1. Sr2CdSeO6 (space group Fm-3m), on the lattice of Ba2CdSeO6: HSE06 calculated direct gap E_g,dir 1.726 eV, Hill-averaged shear modulus G_H 39.57 GPa, VRH Young's modulus 104.7 GPa, elastic stiffness coefficient c11 178.0 GPa, elastic stiffness coefficient c12 58.89 GPa, elastic stiffness coefficient c44 29.93 GPa
2. cubic NaCaTlSi (space group F-43m, #216): PET-OMat-S (machine-learned potential) formation energy from the elements -0.12 eV/atom
3. tetragonal Y2Ag5Si2 (space group P4/mmm, #123): PBEsol formation energy from the elements -0.28 eV/atom
4. Au5In (space group P2/m): r²SCAN bulk elastic modulus 137 GPa
5. cubic YRu (space group Pm-3m, #221), -1.5% axial strain in the [111] direction: HSE06 calculated bandgap 0.00 eV
6. rhombohedral bismuth telluride (space group R-3m, #166), 2 GPa: HSE06 calculated bandgap 0.00 eV; vs measured: Bi2Te3 (rhombohedral tetradymite, R-3m) at ambient pressure: band gap = 0.15 eV (spectroscopy)
7. trigonal ordered Cd0.5Zn0.5Te (space group P3m1, #156): EV93 calculated direct gap E_g,dir 1.300 eV
8. rhombohedral CdHg2Zn2Se5 (space group R3m, #160): MACE-MPA-0+D3(BJ) (machine-learned potential) elastic stiffness coefficient c44 10.89 GPa, polycrystalline Poisson's ratio ν (Hill average) 0.374, longitudinal sound speed in the polycrystalline material 3.282 km/s, transverse sound velocity v_t of the polycrystalline aggregate 1.472 km/s, Θ_D (elastic) 165.7 K
9. TiCrIrZn (space group F-43m), spins up-up-down-down: PBEsol electronic density of states near the Fermi level (within about 0.4 eV) 0.617 states/eV per atom, largest local spin magnetic moment μ_spin 2.525 Bohr magnetons, energy relative to the ferromagnetically initialized state 198.3 meV per Cr atom
10. monoclinic Ti2Nb2Cr6CoNi (space group P2/m, #10): HSE06 average volume per atom 12.9 A^3/atom
11. tetragonal BaRu2SbP (space group I4mm, #107), same cell size and shape as BaRu2AsP: rSCAN electronic density of states near the Fermi level (within about 0.2 eV) 0.371 states/eV per atom
12. cubic Ba6ZrO8 (space group Fm-3m, #225), strained +2.25% in shear between [110] and [001]: HSE06 avg. NN distance r_NN 2.437 Å, shortest bond length from Zr to its first coordination sphere 2.154 Å, maximum first-shell bond length around zirconium 2.155 Å
13. orthorhombic lithium aluminum selenide (space group Aem2, #39): LDA strong-absorption onset (α = 10 μm⁻¹) 3.440 eV, spectral reflectance at 589 nm 20.58 %, real refractive index (589 nm) 2.661, imaginary part of the refractive index at 589 nm 0.014, real refractive index (193 nm) 2.185, imaginary part of the refractive index at 193 nm 1.963
14. rhombohedral HfPd4Ga3 (space group R-3m, #166): PBEsol average volume per atom 15.2 A^3/atom
15. rhombohedral Mn7Co (space group R-3m, #166): PBEsol electronic density of states near the Fermi level (within about 0.2 eV) 1.453 states/eV per atom, spin polarisation near the Fermi level 68.79 %, largest local spin magnetic moment μ_spin 2.196 Bohr magnetons
16. rhombohedral ordered PbGe0.2Sn0.8 (space group R3m, #160): r²SCAN electronic density of states near the Fermi level (within about 0.2 eV) 0.192 states/eV per atom